Compound & Symmetry & Case & lab value & Theory & Remark & Result \\
\hline
Cu2HgSiSe3S & Cm & (0 0 1) surface & - & r2SCAN & - & γ_surf 0.3 J m⁻² \\
ZrSn2O6 & P4_2/mnm & (1 0 1) surface & - & r2SCAN & - & γ_surf 1.5 J m⁻² \\
Nb2Fe4ZnSn & R-3m & - & - & r2SCAN & - & density 8.57 g/cc; energy above the lowest-energy combination of other phases 114 meV/atom; cohesive energy 4.51 eV atom⁻¹; density of states at the Fermi energy 0.33 per eV per atom \\
Li3B2C6 & P6/mmm & - & - & r2SCAN & - & ΔEf -0.2 eV atom⁻¹ \\
Ra2N & R-3m & spin-orbit: if heavy & - & the bands' velocities (r2SCAN, with PBEsol's spin-orbit correction) & - & bare plasma frequency from the r2SCAN functional, after any correction for spin-orbit effects 2.14 eV \\
Ta2VN5 & Cmcm & - & - & HSE06 & - & calculated direct gap Eg^dir 1.52 eV \\
LiCuB2S4 & I-4 & - & - & HSE06 & - & calculated direct gap Eg^dir 3.01 eV; density 3.19 g/cc \\
Bi2Sb2C3H6Te5Cl2 & P1 & - & - & r2SCAN with spin-orbit coupling & - & r2SCAN spin splitting at the valence band maximum 145 meV; linear spin-splitting coefficient at the valence band maximum (r2SCAN) 1.78 eV Å; Rashba contribution to the spin texture at the valence band edge (r2SCAN) 99 %; r2SCAN share of the spin texture along one axis near the VBM 58 %; overall single-axis fraction of the VBM spin texture (r2SCAN) 56 % \\
bismuth sulfide & Pnma & - & electronic permittivity 10.9 (orthorhombic) & HSE06+D3 & - & electronic part of the relative permittivity (εel) 12.18; min ω_opt(Γ) 27 1/cm; highest optical phonon frequency for q → 0 including the nonanalytic term 319 1/cm \\
CaIn3F8 & Pm-3m & - & - & r2SCAN+rVV10, from the Fermi surface & - & mean plasma frequency 2.52 eV \\
TlBaPbBiAsF5 & R3m & - & - & HSE06 & - & calculated VBM–CBM gap 1.0 eV \\
lithium diselenide & P6_3/mmc & - & - & r2SCAN+D4 & - & density 3.71 g/cc; energy above the lowest-energy combination of other phases 59 meV/atom \\
VCr2MnAl & R3m & (20-25) surface & - & r2SCAN & may be polar & γ_surf 2.2 J m⁻² \\
YSbTe4 & P4/nmm & - & - & r2SCAN+rVV10 & - & density 6.66 g/cc; energy above the lowest-energy combination of other phases 58 meV/atom; cohesive energy 3.55 eV atom⁻¹; density of states at the Fermi energy 0.27 per eV per atom \\
takedaite (calcium orthoborate) & - & - & volume 11.60 Å³/atom (diffraction) & PBEsol, at 300 K with vibrations & - & atomic volume at 300 K with phonon contributions (PBEsol) 11.56 A^3/atom \\
Al2SnS4 & I4 & - & - & r2SCAN & - & ΔEf -1.0 eV atom⁻¹ \\